AgGaSn2 (space group P4/mmm, No. 123); PET-MAD-S 1.6 (machine-learned potential); volume: 22.2 Å³/atom
Cu3Ag3Al2 (space group P-62m); r2SCAN; density: 8.112 g/cm³; mean distance to the nearest neighbour: 2.608 Å; lattice constant a: 6.971 Å; lattice constant c: 2.764 Å; mean distance from the Cu site to its 12 nearest neighbours: 2.717 Å
Si4GeSn3 (space group R3m); r2SCAN (remark: without LO-TO splitting); top optical phonon: 450 cm-1
CdGePAs (space group I212121, No. 24); PBEsol; shear modulus (Hill average): 32.58 GPa; Young's modulus (Hill average): 84.08 GPa; Poisson's ratio (Hill average): 0.290; longitudinal speed of sound in a polycrystal: 4.636 km/s; transverse speed of sound in a polycrystal: 2.520 km/s
Be2Hg2Se3S (space group Pm, No. 6); r2SCAN (remark: doubtful); mean electronic relative permittivity: 7.544; long-wavelength refractive index (mean over directions): 2.747
RbHgInF6 (space group P312, No. 149); SCAN (remark: doubtful: it includes the strain energy of another functional's geometry); energy of formation: -2.42 eV/atom
CuAuBi3 (space group P21/m); HISS (remark: doubtful); density of states within about 0.2 eV of the Fermi level: 0.361 states/eV per atom
LiAuH2 (space group R-3m), -3% uniaxial strain along [11-20]; HSE06 (remark: without LO-TO splitting); top optical phonon: 2035 cm-1
HfIn3N4 (space group Pm-3m, No. 221), +1.6% biaxial strain in (110), no Poisson relaxation; GFN1-xTB (tight binding) (remark: without LO-TO splitting); top optical phonon: 300 cm-1
Pb2CdSe2Te (space group P-3m1); PBEsol; bulk modulus: 55 GPa
2H-ScCuO2 (space group P63/mmc, No. 194), under 5 GPa pressure; rigid-ion Morse (force field); volume: 12.3 Å³/atom; vs measured: ScCuO2 (P63/mmc) at ambient pressure: volume = 12.78 Å³/atom (200 K, diffraction)
SrLaRu2Sn2 (space group P4mm, No. 99); r2SCAN; volume: 25.8 Å³/atom
Sc2BAlN4 (space group P3m1, No. 156); LDA+SOC; energy of formation: -1.35 eV/atom
ordered Cd0.4Zn0.6Te (space group I-4m2, No. 119), +1.2% shear deformation between [100] and [001]; M05; calculated band gap: 2.56 eV; vs measured: Cd0.4Zn0.6Te (alloy, zincblende, F-43m): optical gap = 1.7 eV (film, direct, thermally evaporated, annealed at 400 C in Ar, UV-VIS-NIR spectroscopy)
Cu2InAlSe4 (space group I-4, No. 82); HSE06; energy of formation: -0.70 eV/atom
Cs2Rb6Te3Se (space group Fmm2, No. 42); N12; longitudinal speed of sound in a polycrystal: 2.339 km/s; transverse speed of sound in a polycrystal: 1.257 km/s; elastic Debye temperature: 112.2 K